Simulation summary

SevenNet-0+D3(BJ) (machine-learned potential) predicts that Bi2SeTe (P3m1) (remark: without LO-TO splitting) has a top optical phonon of 153 cm⁻¹.
GGA-PBE predicts that Co2O8TiW (Amm2) (cell parameters taken from Co2ZrWO8) has a mean distance to the nearest neighbour of 1.809 Å and a mean distance from the Ti site to its 4 nearest neighbours of 1.844 Å.
GGA-PBE gives LaMnPd (Imma) (cell parameters taken from LaMnCo) a mean distance to the nearest neighbour of 2.736 Å and a mean distance from the Pd site to its 12 nearest neighbours of 2.873 Å.
r²SCAN+rVV10 predicts that Ba2O6TiZr (P4/mmm) (+2% uniaxial strain parallel to [001]) has a volume of 14 Å³ per atom.
GGA-PBEsol predicts that hexagonal La2O3 (P-3m1) has a lowest optical phonon at the zone centre (negative if imaginary) of 104.0 cm⁻¹, a mean electronic relative permittivity of 4.873, a long-wavelength refractive index (mean over directions) of 2.207 and a birefringence (extraordinary less ordinary index) of -0.016. Experiment gives it an electronic permittivity of 4 (refractive index squared) and a refractive index of 2.03 (at 589 nm, only one index listed).
r²SCAN+D3(BJ) predicts that HgPbS2 (P3m1) has a theoretical band gap of 0.0 eV.
PET-OMat-S+D3(BJ) (machine-learned potential) gives AlBi2Ga (P-4m2) (+2% uniaxial strain parallel to [001]) a volume of 33 Å³ per atom.
GGA-PBE gives Au2Na (Fd-3m) a lattice constant a of 7.940 Å, a density of 11.06 g/cm³, a mean distance to the nearest neighbour of 2.969 Å, a shortest distance from Na to its first shell of neighbours of 3.292 Å and a longest distance from Na to its first shell of neighbours of 3.438 Å. As measured, it has a = 7.85 Å (C15).
spline MEAM (force field) predicts that Si has a shear modulus (Hill average) of 45.95 GPa, a Young's modulus (Hill average) of 119.0 GPa, an elastic constant C11 of 139.4 GPa, an elastic constant C12 of 75.67 GPa, an elastic constant C44 of 58.74 GPa and a Poisson's ratio (Hill average) of 0.295. Measurements on Si (Fd-3m) find a shear modulus of 66.5 GPa, a Young's modulus of 163 GPa (single crystal, listed for {111} crack plane), a C11 of 165.77 GPa (diamond structure, 298 K), a C12 of 63.9 GPa (cubic, single crystal, 298 K), a C44 of 80 GPa (cubic) and a Poisson's ratio of 0.22 (polycrystal, polysilicon).
PET-OMat-S (machine-learned potential) predicts that AsBiCoRh (P3m1) has an energy of formation of -0.1 eV per atom.
GGA-PBEsol gives CdMg2Te4Zn (Pm) a bulk modulus of 41 GPa.
Stillinger-Weber (force field) gives STeZn2 (P3m1) (at a pressure of 0.5 GPa) a lowest optical phonon at the zone centre (negative if imaginary) of 84.89 cm⁻¹.
GGA-PBEsol predicts that MoSiC2 (R3m) has an energy of formation of 0.3 eV per atom.
revTPSS gives Pb4SSnTe4 (R3m) (remark: doubtful) a mean electron mass of 0.13 electron masses.
LDA gives Cs2F6Si (Fm-3m) a theoretical smallest direct gap of 7.460 eV.
PET-OMAD-S (machine-learned potential) predicts that Ge5Si5Ta2W3 (Cm) has a lowest optical phonon at the zone centre (negative if imaginary) of 78.38 cm⁻¹.
PET-OMAD-S (machine-learned potential) gives Al3AsP2 (Imm2) (-1% uniaxial strain parallel to [001]) an energy relative to the unstrained cell of 0.474 meV/atom and a uniaxial stress, positive in tension of -0.703 GPa.
r²SCAN predicts that Pt2Mo-type Ni2V (ε_biax = -1% in the (100) plane) (remark: doubtful: the average over energy may be far from the value at the Fermi level itself, and can even change the other way) has a density of states within about 0.2 eV of the Fermi level of 0.847 states/eV per atom.
GGA-PBE predicts that CuGaPCl (I212121) has a mean electron mass of 0.19 electron masses.
GGA-PBE predicts that AlGa4InP6 (P3m1) has an energy of formation of -0.4 eV per atom.
GGA-PBEsol predicts that InMnO3 (P63/mmc) (ε_biax = -2.4% in the (0001) plane) (remark: not the ground state) has a strain normal to the (0001) plane of 2.154 %.
r²SCAN gives a sheet of Hf2SnS3Se3 (-1.5% biaxial strain in its plane) an electron affinity of 5.4 eV.
rev-vdW-DF2 predicts that MoSe2Te2W (P-6m2) (ε_biax = +0.5% in the (0001) plane) has a mean electron mass of 0.46 electron masses.
rev-vdW-DF2 predicts that Se3Sn4Te (P4mm) has a volume of 29 Å³ per atom.
GGA-PBEsol predicts that Al8Fe4Y (I4/mmm) (ε_biax = -1.6% in the (001) plane) has a lattice constant a of 8.478 Å, a lattice constant c of 5.005 Å, a density of 4.876 g/cm³, a mean distance to the nearest neighbour of 2.536 Å, a shortest distance from Al to its first shell of neighbours of 2.474 Å and a longest distance from Al to its first shell of neighbours of 3.159 Å. Measurements on unstrained Al8Fe4Y (CeMn4Al8 type (ordered ThMn12), I4/mmm) find a = 8.72, c = 5.04 Å (X-ray diffraction).
GGA-PBEsol predicts that AuITe2 (Pmma) (-0.8% uniaxial strain parallel to [010]) (remark: doubtful) has a density of states within about 0.2 eV of the Fermi level of 0.110 states/eV per atom.
GGA-PBE gives B3Cd4O10Sb (Cm) (ε_biax = -3% in the (010) plane) (remark: doubtful) a hole mass (harmonic mean over directions) of 2.519 m_e and an energy relative to the unstrained cell of 12.10 meV/atom.
HSE06@PBE gives orthorhombic SrSnO3 (Pnma) (at 2.5 GPa) a theoretical band gap of 3.6 eV. When SrSnO3 (Pnma) at ambient pressure is measured, the band gap is 4.16 eV.
rSCAN gives TiCo (R-3m) (remark: doubtful: it includes the strain energy of another functional's geometry) an energy of formation of 0.0 eV per atom. As measured, TiCo (Pm-3m) has a formation enthalpy of -82.6 kJ/mol (298 K, direct synthesis calorimetry).
GGA-PBEsol predicts that HfZrO4 (Pban) (remark: doubtful) has a static permittivity of 59. Measurements on Hf0.5Zr0.5O2 (orthorhombic Pca2_1 (ferroelectric), Pca21) find a static permittivity of 32 (film, 10 nm, 300 K, capacitance-electric field measurement).
LDA predicts that hcp Ti (remark: without LO-TO splitting) has a top optical phonon of 211 cm⁻¹.
GGA-PBE predicts that Al4GaP4Sb (Cm) (-4.5% biaxial strain in the (001) plane) (remark: doubtful: the gap is so narrow that the bands may be crossed or inverted) has a theoretical band gap of 0.0 eV.